DFT results

CsErZnSe3 (Cmcm), on the r2SCAN+rVV10 structure by LC-ωPBE (remark: 4f levels left out) → calculated Eg^dir 7.79 eV; vs observed: optical gap = 2.56 eV (for the face normal to the 10.9 Å axis, at an unstated temperature, by optical absorption, on a single crystal)
CdMoTeO6 (P-421m) by B3LYP → calculated Eg^dir 5.03 eV; vs observed: band gap = 3.59 eV (tetragonal)
Ba2SmInTe5 (Cmc21) by r²SCAN0 (remark: 4f levels left out) → calculated Eg^dir 2.28 eV
CsCl-type TlBr (Pm-3m) by DFT-PBE → calculated Eg^dir 1.99 eV; vs observed: smallest direct gap = 3.05 eV (optical)
manganosite (MnO) by r²SCAN0 → calculated Eg^dir 4.93 eV
beta-MoAg₂O₄, on the r2SCAN structure by CAM-B3LYP → calculated Eg^dir 6.77 eV; vs observed: optical gap = 3.38 eV (the highest of five samples, the lowest being 3.30 eV, at an unstated temperature, by diffuse reflectance, on a powder)
Ti₅Sr₂Ba₃O₁₅ (C2/m, No. 12), on the r2SCAN structure by r²SCAN0 → calculated Eg^dir 4.43 eV; vs observed: Ba0.6Sr0.4TiO3 (alloy, Pm-3m): smallest direct gap = 3.55 eV (film, optical transmission)
gamma-Ge₃N₄ by r²SCANh → calculated Eg^dir 3.48 eV
natisite-type TiLi₂GeO₅ by HSE06+D3 → calculated Eg^dir 6.00 eV
Sn₂ZnNa₂S₆ (Fdd2, No. 43), on the r2SCAN+rVV10 structure by r²SCANh → calculated Eg^dir 2.83 eV; vs observed: band gap = 2.71 eV (orthorhombic)
Nd2Ti2O7 (P21) by HSEsol (remark: 4f levels left out) → calculated Eg^dir 4.56 eV
monoclinic SnCu₂S₃ by HSE06, corrected for spin-orbit coupling → calculated Eg^dir 0.77 eV
chalcopyrite SnZnAs₂ (I4̄2d, No. 122) by r²SCAN+D3 → calculated Eg^dir 0.41 eV; vs observed: band gap = 0.7 eV
zinc-blende InAs, on the r2SCAN+rVV10 structure by DFT-HSE06 → calculated Eg^dir 0.43 eV; vs observed: band gap = 0.35 eV (zincblende, 300 K)
wurtzite MgTe (P63mc), on the r2SCAN+rVV10 structure by an optimally tuned hybrid with spin-orbit coupling → calculated Eg^dir 3.98 eV; vs observed: band gap = 3.49 eV (β, wurtzite, direct)
ZnIn2Te4 (I-4) by LAK → calculated Eg^dir 1.34 eV; vs observed: smallest direct gap = 1.87 eV (reflectivity)